Simulation summary

Within rVV10, Pb substituting for Ga in TlGaSSe (P-6m2) (1 in 8) is found to have a lattice constant a of 3.989 Å, a lattice constant c of 16.26 Å, a mean distance from the doped site to its 4 nearest neighbours of 3.017 Å and a change in volume per atom of 2.461 %.
Within DFT-PBEsol, the As_S defect in InTaS2Se2 (P21/c) (12.5% As-doped) is found to have a lattice constant a of 6.290 Å, a lattice constant b of 6.398 Å, a lattice constant c of 6.409 Å, a mean distance from the doped site to its 3 nearest neighbours of 2.581 Å and a change in volume per atom of 1.312 %.
Within DFT-PBE, the Sn_Bi defect in BiAl3O6 (R3) (1 of 4 replaced) is found to have a lattice constant a of 5.127 Å, a lattice constant c of 13.55 Å, a mean distance from the doped site to its 6 nearest neighbours of 2.300 Å and a change in volume per atom of -0.703 %.
SnSiO4 (Cmmm) (biaxial ε_∥ = +0.8% on (001) ≡ {001}_tet) was studied in DFT-PBEsol, where its lattice constant a equals 6.329 Å, its lattice constant b equals 6.487 Å and its lattice constant c equals 2.940 Å.
Within DFT-PBEsol, the O_B defect (site 1 of 2) in NbMoB4 (Pmmm) (1 of 16 replaced) is found to have a lattice constant a of 3.085 Å, a lattice constant b of 3.216 Å, a lattice constant c of 5.452 Å, a mean distance from the doped site to its 3 nearest neighbours of 1.988 Å and a change in volume per atom of 1.685 %.
Within rev-vdW-DF2, the Cl_Se defect in 2H-tungsten diselenide (P63/mmc) (1 of 16 replaced) is found to have a lattice constant a of 3.285 Å, a lattice constant c of 13.15 Å, a mean distance from the doped site to its 3 nearest neighbours of 2.514 Å and a change in volume per atom of -0.572 %.
Within DFT-PBE, tungsten digermanide (Immm) (at a (100) biaxial strain of +0.8%) is found to have a lattice constant a of 3.326 Å, a lattice constant b of 3.370 Å and a lattice constant c of 8.357 Å.
Within DFT (LDA), the Si_P defect (site 1 of 5) in Ga4AlP5 (R3m) (20% Si-doped) is found to have a lattice constant a of 3.817 Å, a lattice constant c of 47.67 Å, a mean distance from the doped site to its 4 nearest neighbours of 2.409 Å and a change in volume per atom of 1.551 %.
Mo substituting for Hf (next to 2 C and 4 N) in TiHf2C2N (I4mm) (1 in 10) was studied in DFT-PBEsol, where its lattice constant a equals 3.160 Å, its lattice constant c equals 13.40 Å, its mean distance from the doped site to its 6 nearest neighbours equals 2.248 Å and its change in volume per atom equals -1.190 %.
The Sb_Sn defect in Sn2GeSiO8 (C2) (1 of 4 replaced) was studied in DFT-PBEsol, where its lattice constant a equals 6.732 Å, its lattice constant b equals 7.309 Å, its lattice constant c equals 7.832 Å, its mean distance from the doped site to its 4 nearest neighbours equals 1.997 Å and its change in volume per atom equals 1.564 %.
When Ca2Mn3O8 (C2/m) is measured, a = 11.023, b = 5.846, c = 4.943 Å (300 K, neutron powder diffraction, on the paper's own axes). Ca2Mn3O8 (C2/m) was studied in DFT-PBEsol (remark: not the ground state), where its lattice constant a equals 10.95 Å, its lattice constant b equals 5.803 Å, its lattice constant c equals 4.916 Å, its density equals 4.210 g/cm³, its mean distance to the nearest neighbour equals 1.932 Å and its β of the conventional cell equals 109.6 °.
The I_S defect in Mg4SSeTe2 (Amm2) (1 of 4 replaced) was studied in DFT-PBEsol, where its lattice constant a equals 8.810 Å, its lattice constant b equals 8.737 Å, its lattice constant c equals 12.30 Å, its mean distance from the doped site to its 4 nearest neighbours equals 3.008 Å and its change in volume per atom equals 3.781 %.
Within DFT-PBEsol, Y3AlN4 (R-3m) is found to have a lattice constant a of 3.325 Å, a lattice constant c of 32.11 Å, a density of 5.666 g/cm³, a mean distance to the nearest neighbour of 2.320 Å and a shortest distance between two atoms of 2.215 Å.
SrIn2 (P63/mmc) was studied in DFT-PBEsol, where its lattice constant a equals 5.002 Å, its lattice constant c equals 7.945 Å, its density equals 6.121 g/cm³, its mean distance to the nearest neighbour equals 3.089 Å and its shortest distance between two atoms equals 2.977 Å.
K substituting for Sr in SrCuO2 (Cmcm) (1 in 8) was studied in DFT-PBEsol, where its lattice constant a equals 3.609 Å, its lattice constant b equals 16.11 Å, its lattice constant c equals 3.878 Å, its mean distance from the doped site to its 7 nearest neighbours equals 2.712 Å and its change in volume per atom equals 0.522 %.
MgHgSeTe (P3m1) was studied in DFT-r2SCAN, where its lattice constant a equals 4.475 Å and its lattice constant c equals 7.249 Å.
Within DFT-PBEsol, Si3GeSn2 (P3m1) is found to have a lattice constant a of 4.128 Å and a lattice constant c of 10.16 Å.
The O_N defect (site 1 of 2) in β-silicon nitride (1 of 16 replaced) was studied in DFT-PBE, where its lattice constant a equals 7.648 Å, its lattice constant c equals 2.989 Å, its mean distance from the doped site to its 3 nearest neighbours equals 1.825 Å and its change in volume per atom equals 0.862 %.
Within DFT-PBEsol, InAl3Ga2N6 (Cm) is found to have a lattice constant a of 16.68 Å, a lattice constant b of 3.193 Å and a lattice constant c of 5.194 Å.
The S_N defect (next to 3 Si) in Zr3Si3N8 (R3) (1 of 16 replaced) was studied in DFT-PBEsol, where its lattice constant a equals 9.573 Å, its lattice constant c equals 6.611 Å, its mean distance from the doped site to its 3 nearest neighbours equals 2.273 Å and its change in volume per atom equals 7.140 %.
In the lab, CrN (Fm-3m) shows a = 4.15 Å (cubic, 298 K) and a density of 6.14 g/cm³ (fcc). cubic chromium mononitride was studied in DFT-PBEsol (remark: not the ground state), where its lattice constant a equals 4.058 Å, its density equals 6.560 g/cm³, its mean distance to the nearest neighbour equals 2.029 Å and its shortest distance between two atoms equals 2.029 Å.
When Ag2Se (P212121) is measured, a = 4.35, b = 7.075, c = 7.769 Å (powder X-ray diffraction, on the paper's own axes) and the density is 8.25 g/cm³ (α, orthorhombic, pycnometric). Within DFT-PBEsol, orthorhombic silver(I) selenide is found to have a lattice constant a of 4.501 Å, a lattice constant b of 6.911 Å, a lattice constant c of 7.350 Å, a density of 8.560 g/cm³, a mean distance to the nearest neighbour of 2.617 Å and a shortest distance between two atoms of 2.609 Å.
In the lab, BaMn2As2 (I4/mmm) shows a = 4.154, c = 13.415 Å (tetragonal ThCr2Si2-type, 10 K, neutron powder diffraction). BaMn2As2 (I4/mmm) was studied in DFT-PBEsol, where its lattice constant a equals 4.014 Å and its lattice constant c equals 13.05 Å.
Within DFT-PBEsol, LuYPCl (R3m) is found to have a lattice constant a of 3.917 Å, a lattice constant c of 19.12 Å, a density of 6.478 g/cm³, a mean distance to the nearest neighbour of 2.693 Å and a shortest distance between two atoms of 2.612 Å.